DFT results

Q: What does SevenNet-l3i5 (machine-learned potential) give for PdSe [P4_2/m]?
A: The V/N is 20.6 Å3/atom.
Experimentally, PdSe (P42/mbc) has a volume of 19.50 Å³/atom (153 K, diffraction).

Task: estimate the PBEsol result for Ti2Sn [P6_3/mmc] ((0001) plane strained biaxially by -1%).
Answer: V/N 17.4 Å3/atom
In the lab, unstrained Ti2Sn (P63/mmc) shows a volume of 17.81 Å³/atom (diffraction).

Q: What does PBE give for BaSrIn2O5 [Cc]?
A: The V/N is 16.8 Å3/atom.

Task: estimate the PBE result for GaIn2BBi4 [P3m1].
Answer: V/N 33.5 Å3/atom

Q: What does MACE-MPA-0 (machine-learned potential) give for AgCuAsS3 [Cc]?
A: The V/N is 20.9 Å3/atom.

Q: What does PET-MAD-S 1.6 (machine-learned potential) give for GeSi9C2 [P3m1]?
A: The V/N is 17.1 Å3/atom.

Task: estimate the MACE-MPA-0 (machine-learned potential) result for AuSbO2 [R-3m].
Answer: V/N 17.7 Å3/atom

Q: What does GFN1-xTB (tight binding) give for WS2 [P6_3/mmc] (uniaxial strain ε = -1.2% along [11-20])?
A: The V/N is 16.9 Å3/atom.
Experiment gives unstrained WS2 (P63/mmc) a volume of 17.68 Å³/atom (diffraction).

Task: estimate the PBE result for Nb2O5 [P2/m] (uniaxial strain ε = -3% along [010]).
Answer: V/N 14.0 Å3/atom
In the lab, unstrained Nb2O5 (C2/c) shows a volume of 11.91 Å³/atom (diffraction).

Q: What does r2SCAN+SOC give for L12 LaPd3?
A: The V/N is 18.5 Å3/atom.
Experimentally, LaPd3 (Pm-3m) has a volume of 18.98 Å³/atom (diffraction).

Q: What does LDA give for AgIn2 [R3m] (uniaxial strain ε = +0.75% along [11-20]) (remark: doubtful: the cells may differ in a second way, such as a distortion that only some of them made, so their differences needn't come from the stated change)?
A: The V/N is 21.6 Å3/atom.
Measurements on unstrained AgIn2 (I4/mcm) find a volume of 22.17 Å³/atom (diffraction).

Task: estimate the LDA result for MnFe2Al [R-3m].
Answer: V/N 10.6 Å3/atom

Q: What does PBEsol give for Zn5Se3Te2 [Imm2] (uniaxial strain ε = +1% along [001])?
A: The V/N is 24.4 Å3/atom.

Task: estimate the PBEsol result for Ga2PN [P-4m2] (ordered, space group P222).
Answer: V/N 15.4 Å3/atom

Q: What does PBEsol give for LiScF4 [Cmmm] (at 1 GPa)?
A: The V/N is 11.4 Å3/atom.

Q: What does PBEsol give for Cs3TaNb2O9 [P4mm]?
A: The V/N is 17.7 Å3/atom.

Task: estimate the PBE result for NiSb [Fm-3m].
Answer: V/N 18.1 Å3/atom
In experiments on NiSb (P63/mmc), the volume is 17.22 Å³/atom (diffraction).

Q: What does PBE give for CuZnAlSb2 [Pmmm]?
A: The V/N is 21.9 Å3/atom.

Q: What does PBEsol give for SnSi2CGe2 [Imm2] ((001) plane strained biaxially by +1.2%)?
A: The V/N is 19.3 Å3/atom.

Task: estimate the r2SCAN+D3(BJ) result for TaV2ReS8 [P2/m].
Answer: V/N 18.0 Å3/atom

Task: estimate the PBE result for Ga2AlSb3 [Cc].
Answer: V/N 29.9 Å3/atom

Q: What does PBE give for Ca3BiVO7 [I4mm]?
A: The V/N is 14.4 Å3/atom.

Task: estimate the rigid-ion Morse (force field) result for Zn4GeSiO8 [I-4] (uniaxial strain ε = -0.75% along [001]).
Answer: V/N 11.7 Å3/atom

Q: What does r2SCAN+rVV10 give for CdGeO2 [P4mm] (under an applied pressure of 1 GPa)?
A: The V/N is 13.5 Å3/atom.